First-principles data

PBE+D3 gives Sn4S5Se3 (Cm) (Cm order with 50% unlike pairs) (remark: doubtful: it includes the strain energy of another functional's geometry) a relative energy taking the Cm atomic ordering with 33% unlike-species pairs as zero of -5.307 meV per atom.
DFT-LDA gives Mo$_8$N$_5$ (P$\bar{4}$m2, #115) a DOS near E$_F$ (about ±0.4 eV) of 0.611 states/eV per atom.
DFT (PBE) predicts that CuMnSb (I$\bar{4}$m2, #119) ([110] axis strained uniaxially by -1%) has an average transverse strain of 0.405 %.
bond-order (force field) gives wurtzite CdTe (P6$_3$mc, #186) (+2% isotropic strain within the (11$\bar{2}$0) plane) a volume per atom of 34.9 Å³ per atom. Experiment gives unstrained CdTe (F-43m) a volume of 34.01 Å³/atom (diffraction).
DFT (PBEsol) gives ordered Mg$_{0.5}$Cd$_{0.5}$Te (R3m, #160) (-2% isotropic strain within the (0001) plane) (remark: without LO-TO splitting) an ω$_{max}$(Γ) of 257 cm-1.
PBE+D3(BJ) predicts that NaGaSeTe (P$\bar{6}$m2, #187) has an E$_f$ of -0.16 eV/atom.
DFT (PBE) predicts that CuGaSi (P$\bar{4}$3m, #215) has a mass density of 5.465 g/cm³, a ⟨d$_{NN}$⟩ of 2.475 Å and a unit-cell edge length a of 5.810 Å.
r2SCAN+D3(BJ) predicts that a sheet of GaS (on the lattice of GaSe) (remark: doubtful) has a m$_h$* (harmonic average over directions) of 1.913 m0.
DFT (PBEsol) gives anticotunnite Rb$_2$S a m$_h$* (harmonic average over directions) of 1.650 m0.
PET-OMat-S (machine-learned potential) gives In$_6$NSb$_5$ (P$\bar{4}$m2, #115) an E$_f$ of 0.06 eV/atom.
DFT (PBEsol) predicts that LiNbO3-type LiTaO$_3$ has a unit-cell edge length a of 5.140 Å, a length of lattice vector c of 13.77 Å, a mass density of 7.460 g/cm³ and a ⟨d$_{NN}$⟩ of 1.940 Å. Experimentally, it has a = 5.151, c = 13.773 Å (single crystal, 298 K, near-stoichiometric composition) and a density of 7450 kg/m³ (single crystal, trigonal 3m).
HSE06@PBE predicts that ordered Ge$_{0.25}$Sn$_{0.75}$O$_2$ (C2/m, #12) has a calculated minimum direct band gap of 2.704 eV.
RPBE predicts that LiAgTa2O6 (R32) (remark: doubtful: it includes the strain energy of another functional's geometry) has an E$_f$ of -2.25 eV/atom.
SevenNet-l3i5 (machine-learned potential) gives Cs$_2$S (P6$_3$/mmc, #194) a volume per atom of 39.8 Å³ per atom. When Cs2S (Pnma) is measured, the volume is 39.93 Å³/atom (diffraction).
MACE-MPA-0 (machine-learned potential) gives an ultrathin sheet of MoTe$_2$ (biaxially strained in plane by -0.5%) (remark: without LO-TO splitting) an ω$_{max}$(Γ) of 271 cm-1.
HSEsol predicts that LiNiPO$_4$ (Pnma, #62) (remark: not the ground state) has a max. atomic spin moment m$_s$ of 1.746 μ_B. In the lab, LiNiPO4 (Pnma) shows an ordered moment of 2.2 μB (olivine, for Ni).
LAK predicts that a sheet of Sb2STe2 (+0.75% biaxial strain in its plane) (remark: doubtful) has a VBM depth below vacuum of 6.10 eV.
PET-OMat-S+D3(BJ) (machine-learned potential) predicts that ZrPtS$_4$ (C2/m, #12) (+1.5% biaxial (100) strain at constant perpendicular cell length) has an E(ε) − E(0) of 4.289 meV per atom and a mean biaxial stress (tension positive) of 2.094 GPa.
PET-OMat-S (machine-learned potential) predicts that MgGePb$_2$N$_4$ (C2, #5) has a volume per atom of 15.8 Å³ per atom.
DFT (PBEsol) predicts that CuCrO$_2$ (C2/m, #12) (+0.5% isotropic strain within the (001) plane) has a volume per atom of 10.6 Å³ per atom. Experiment gives unstrained CuCrO2 (R-3m) a volume of 10.91 Å³/atom (diffraction).
r2SCAN meta-GGA predicts that SnS (P$\bar{6}$m2, #187) has a lowest optical phonon frequency at Γ (imaginary shown as negative) of -158.4 cm-1.
r2SCAN meta-GGA predicts that CsKH6SnO6 (R3) (remark: doubtful) has a length of lattice vector c of 12.59 Å.
PBE0 predicts that KBaTiBiO$_6$ (F$\bar{4}$3m, #216) (under 12 GPa) has a calculated band gap of 3.18 eV.
DFT (PBEsol) gives HfTa$_2$Nb$_2$N$_5$ (I4mm, #107) (+1.5% biaxial (001) strain at constant perpendicular cell length) a mean biaxial stress (tension positive) of 12.09 GPa.